First-principles data

| formula | symmetry | theory | result | measured |
|---|---|---|---|---|
| CaPtPb₂O₆ | Cmmm, no. 65 | PET-OMat-S (machine-learned potential) | wavenumber of the lowest-lying optical phonon at the Brillouin zone centre (negative if imaginary) 64.12 cm-1 | - |
| SiO2 | P6322 | Vashishta (force field) | V/N 15.1 Å3/atom | SiO2 (P3221): volume 12.55 Å³/atom (diffraction) |
| Zn₄SeS₃Br₄ | P1, no. 1 | PBEsol | static relative permittivity 8.4 | - |
| Rh₂NiSb | I4/mmm, no. 139 | PBEsol | V/N 14.1 Å3/atom | - |